Computed values

thiospinel V2CuS4 by BLYP -> volume 18.1 Å³/atom
CdSiP2 [I-42d] by vdW-DF-cx -> a-axis lattice constant 5.666 angstrom, length of lattice vector c 10.498 angstrom [experimental value: a = 5.678, c = 10.423 Å (tetragonal)]
Hg3Se2Br2 [C2/m, #12], after r2SCAN+rVV10 structural relaxation by TASK -> theoretical band-gap energy 2.45 eV [experimental value: band gap = 2.22 eV (direct)]
disodium hexatitanate (Na2Ti6O13) [C2/m, #12] by revTPSS -> a-axis lattice constant 15.176 angstrom, unit cell dimension b 3.761 angstrom, length of lattice vector c 9.196 angstrom, unit-cell angle β 98.80 °
Ba3Er2P4S16 [Pbcn] by PBEsol -> formation energy from the elements -1.22 eV/atom
α-PbAlO4B by r2SCAN -> theoretical direct band gap 3.54 eV
dicesium chromate (Cs2CrO4) [Pnma, #62] by B3LYP -> volume 22.9 Å³/atom [experimental value: volume = 20.71 Å³/atom (diffraction)]
Tl-2212 (TBCCO-2212) by BLYP -> vL 4.24 km s⁻¹, shear wave velocity 2.35 km s⁻¹, ΘD 308 K [experimental value: Debye temperature = 260 K (calorimetric)]
LiLuF4 [I41/a] by rev-vdW-DF2 -> theoretical direct band gap 7.37 eV [experimental value: band gap = 11.0 eV (scheelite)]
Sn2BaS5 [Pccn, #56] by PBEsol -> theoretical band-gap energy 1.51 eV [experimental value: Sn2BaS5 (orthorhombic): band gap = 2.35 eV (single crystal, approximate value)]
cubic BaF2 [Fm-3m] by revTPSS (remark: without LO-TO splitting) -> highest optical phonon frequency at Γ 234 cm^-1 [experimental value: highest zone-centre phonon = 240.9 cm⁻¹ (fluorite, single crystal, 300 K, Raman spectroscopy)]
cubic Laves phase Ir2Gd by vdW-DF2 -> volume 19.9 Å³/atom [experimental value: volume = 17.93 Å³/atom (diffraction)]
auricupride (AuCu3) by vdW-DF2 -> vL 3.46 km s⁻¹, shear wave velocity 1.48 km s⁻¹, ΘD 200 K [experimental value: Debye temperature = 284 K]
Bi2Mo2O9 [P21/c] by PBE (remark: the highest polar mode's) -> TO phonon frequency at Γ 898 cm^-1
NaOsO3 [Pnma] by r2SCAN+rVV10 -> G (polycrystalline average) 99.7 GPa, E_iso 251 GPa, ν (polycrystalline) 0.256, stiffness matrix element C11 307 GPa, stiffness matrix element C12 76.5 GPa, stiffness matrix element C13 156 GPa
zirconium silicon sulfide (ZrSiS) [P4/nmm, #129] by HSE06 -> volume 16.8 Å³/atom [experimental value: volume = 16.95 Å³/atom (diffraction)]
InNaTe2 [I4/mcm, #140] by AM05 -> theoretical band-gap energy 0.62 eV
Ta2Ba3Se9 [P2_1/c, #14] by r2SCAN -> formation energy from the elements -1.51 eV/atom
Ga2Y [P6/mmm, #191] by SCAN -> a-axis lattice constant 4.173 angstrom, length of lattice vector c 4.101 angstrom [experimental value: a = 4.211, c = 4.112 Å (diffraction)]
strontium gallate (SrGa2O4) [P2_1/c, #14] by revPBE+D3 -> theoretical band-gap energy 3.24 eV [experimental value: SrGa2O4 (phase not stated): optical gap = 4.7 eV (optical absorption)]
scacchite (manganous chloride) by HSEsol -> theoretical band-gap energy 5.04 eV
CaB6 [Pm-3m] by rVV10 -> bulk modulus B 151 GPa [experimental value: bulk modulus = 170 GPa (powder, synchrotron XRD in a diamond anvil cell at room temperature)]
europium diselenide (EuSe2) [I4/mcm, #140] by vdW-DF-cx -> formation energy from the elements -1.44 eV/atom
PbBrF [P4/nmm] by rVV10 -> formation energy from the elements -1.77 eV/atom